Computed values

formula & symmetry & case & method & bulk modulus B [GPa] & lab value \\
\hline
hexagonal tungsten(VI) oxide & P6/mmm & - & DFT-PBE & 178 & WO3 (P21/c): bulk modulus 27 GPa \\
SnHfGe$_{2}$ & R3m & - & PET-OMat-S (machine-learned potential) & 52 & - \\
NaMgF3 & Cmcm & started as Cmc21 & DFT-PBEsol & 65 & bulk modulus 54 GPa (powder, high-pressure XRD equation of state extrapolated to zero pressure) \\
NaScZn$_{4}$P$_{4}$ & P2/m & - & PET-OMat-S (machine-learned potential) & 69 & - \\